crystal	symmetry	case	method	remark	highest zone-center phonon [cm-1]	experimental value
Ba2LuNbO6	Fm-3m	-	DFT-PBE	without LO-TO splitting	774	-
InBN2	P-6m2	-	rev-vdW-DF2	without LO-TO splitting	884	-
Ni3Ag	Fm-3m	-	DFT-PBE	without LO-TO splitting	227	-
Cs2FI	P4/mbm	-	DFT-PBEsol	without LO-TO splitting	190	-
wurtzite ZnSe	P63mc	-1.5% biaxial strain in the (0001) plane	DFT-PBEsol	without LO-TO splitting	219	unstrained ZnSe (zinc blende, F-43m): highest zone-centre phonon = 205 cm⁻¹ (powder, 300 K, Raman scattering)
GeO8SiZn4	I-4	-	DFT-r2SCAN	without LO-TO splitting	899	-
CrCu2S4Sn	I-42m	-	MACE-MPA-0 (machine-learned potential)	doubtful: it relaxed to a cell whose proportions differ from the given one's by over 8%; without LO-TO splitting	287	-
beta-quartz GeO2	P6222	-	DFT-PBEsol	without LO-TO splitting	1005	GeO2 (rutile, P42/mnm): highest zone-centre phonon = 870 cm⁻¹ (B2g Raman)
AgLiCl2	R-3m	+1% uniaxial strain along [0001], other dimensions held	DFT-PBEsol	without LO-TO splitting	275	-
HfSiO4 (hafnium(IV) silicate)	F-43m	-	DFT-PBEsol	without LO-TO splitting	1071	HfSiO4 (I41/amd): highest zone-centre phonon = 1018 cm⁻¹ (Raman spectroscopy)
Ga3Al3N5P	P3m1	-	PET-MAD-S 1.6 (machine-learned potential)	without LO-TO splitting	773	-
Al2NP	P-6m2	-	rev-vdW-DF2	without LO-TO splitting	735	-
ordered Ge0.5Si0.5O2	Pmn21	-	DFT-PBEsol	without LO-TO splitting	894	-
ordered GaSe0.5S0.5	-	nanosheet, +2% biaxial strain in its plane	DFT-PBE	without LO-TO splitting	320	-
S4SnZr	-	nanosheet, +2% uniaxial strain in its plane, at right angles to a shortest lattice vector	MACE-MPA-0 (machine-learned potential)	without LO-TO splitting	295	-
MgS	F-43m	-	DFT-PBE	without LO-TO splitting	332	MgS (Fm-3m): highest zone-centre phonon = 240 cm⁻¹ (infrared spectroscopy)
S2SnZn	R-3m	-	WC	without LO-TO splitting	266	-
ordered Ga0.5Al0.5Sb	P3m1	-	DFT-PBE	without LO-TO splitting	305	-
GeO4Ti	F-43m	-4.5% biaxial strain in the (001) plane, other dimensions held	DFT-PBE	without LO-TO splitting	1140	-
zinc-blende gallium mononitride	F-43m	+0.75% uniaxial strain along [001]	DFT-PBE	without LO-TO splitting	513	unstrained GaN (F-43m): highest zone-centre phonon = 552 cm⁻¹
MoAg	Cmmm	-	DFT-PBEsol	without LO-TO splitting	211	-
HfS2Se2Sn	P3m1	+1.5% biaxial strain in the (0001) plane	PBE+D3(BJ)	without LO-TO splitting	318	-
AlGaInScSe6	R3	-	SevenNet-l3i5 (machine-learned potential)	without LO-TO splitting	257	-
CdHg2Zn3Se6	Cm	-	Stillinger-Weber (force field)	without LO-TO splitting	322	-
SrCaNb2O6	P4/mmm	-	DFT-PBEsol	without LO-TO splitting	684	-
Au2Mg	I4/mmm	-	DFT-r2SCAN	without LO-TO splitting	221	-
ordered Ge0.125Si0.875	P-4m2	-3% biaxial strain in the (001) plane, other dimensions held	GFN1-xTB (tight binding)	without LO-TO splitting	487	-
ordered Cd0.5Zn0.5S	R3m	-	PBEsol+D3	without LO-TO splitting	344	-
AlSb (aluminium antimonide)	F-43m	on the lattice of GaSb	SCAN	without LO-TO splitting	327	unstrained AlSb (F-43m): highest zone-centre phonon = 319 cm⁻¹ (infrared reststrahlen reflectivity)
Au4Bi2P2PbSi	Amm2	-	PET-OMat-S (machine-learned potential)	without LO-TO splitting	359	-
BaHfO2S	P4/mmm	-	MACE-MPA-0 (machine-learned potential)	without LO-TO splitting	358	-
GaN3Sc2	P-3m1	-	DFT-r2SCAN	without LO-TO splitting	667	-